Computed values

| Formula | Symmetry | Case | Functional | Remark | Result | measured |
|---|---|---|---|---|---|---|
| Zr<sub>5</sub>CN<sub>4</sub> | I4/m, #87 | - | DFT-PBE | - | D<sub>calc</sub> 7.071 g/cm³; average nearest-neighbor distance 2.296 Å; unit-cell edge length a 7.302 Å; lattice parameter c 4.618 Å; average distance from the Zr site to its 6 nearest neighbors 2.309 Å | - |
| Cr6PSb5 | R32 | on the lattice of Cr6PAs5 | DFT-PBEsol | - | average nearest-neighbor distance 2.331 Å; average distance from the Sb site to its 6 nearest neighbors 2.532 Å | - |
| AuCuGe2 | P-3m1 | +2% biaxial strain in the (10-10) plane | PET-MAD-S 1.6 (machine-learned potential) | - | strain energy 5.586 meV atom⁻¹; half-trace of the in-plane stress tensor (compression negative) 2.425 GPa | - |
| ordered Ge<sub>0.75</sub>Si<sub>0.25</sub> | C2/m, #12 | - | DFT-PBE | - | minimum optical phonon frequency ω<sub>min</sub> at the Γ point (imaginary modes negative) 62.94 cm^-1 | - |
| CuPt-ordered In<sub>0.5</sub>Ga<sub>0.5</sub>P | - | +1.5% biaxial strain in the (0001) plane | DFT (LDA) | - | direction-averaged hole mass m<sub>h</sub> (harmonic mean) 0.175 m_0; strain energy 4.758 meV atom⁻¹; half-trace of the in-plane stress tensor (compression negative) 2.367 GPa | - |
| ordered Sn<sub>0.25</sub>Ge<sub>0.75</sub>Se | Pm, #6 | +1% uniaxial strain along [100] | rev-vdW-DF2 | - | strain energy 0.158 meV atom⁻¹; tension-positive uniaxial stress 0.209 GPa | - |
| AgBiGe<sub>2</sub>P<sub>4</sub> | I-4, #82 | +2% biaxial strain in the (001) plane | DFT (LDA) | - | near-Fermi-level density of states (DOS, window half-width ≈ 0.2 eV) 0.201 states/eV per atom; strain energy 2.769 meV atom⁻¹; half-trace of the in-plane stress tensor (compression negative) 0.939 GPa | - |
| 2H-copper indium oxide | - | - | rev-vdW-DF2 | - | V/N 14.3 A^3/atom | CuInO2 (R-3m): volume 13.60 Å³/atom (diffraction) |
| chromium monoboride | Cmcm, #63 | -0.8% biaxial strain in the (001) plane | DFT-PBEsol | - | unit-cell edge length a 2.869 Å; lattice constant b 7.712 Å; lattice parameter c 2.907 Å; D<sub>calc</sub> 6.485 g/cm³; average nearest-neighbor distance 1.951 Å; shortest Cr–X distance (X in the first shell) 2.135 Å | CrB (Cmcm): a = 2.972, b = 7.865, c = 2.93 Å (powder, X-ray diffraction, on the paper's own axes); unstrained CrB (orthorhombic, Cmcm): density 6.17 g/cm³ |
| Ca<sub>3</sub>SnS | Pm-3m, #221 | - | DFT-PBE | - | Hill-averaged shear modulus G<sub>H</sub> 28.47 GPa; VRH-averaged elastic modulus E 68.78 GPa; elastic stiffness c11 100.0 GPa; elastic stiffness c12 8.84 GPa; elastic stiffness c44 20.58 GPa | - |
| antifluorite K2ReBr6 | Fm-3m | -1.2% biaxial strain in the (001) plane | CHGNet 0.3.0 (machine-learned potential) | not the ground state | strain energy 0.233 meV atom⁻¹; half-trace of the in-plane stress tensor (compression negative) -0.091 GPa | - |
| TaNbVSi<sub>6</sub> | P2, #3 | - | DFT-PBE | - | unit-cell edge length a 4.714 Å; lattice constant b 6.526 Å; lattice parameter c 4.755 Å; D<sub>calc</sub> 6.447 g/cm³; average nearest-neighbor distance 2.534 Å; conventional unit cell angle β 119.7 ° | - |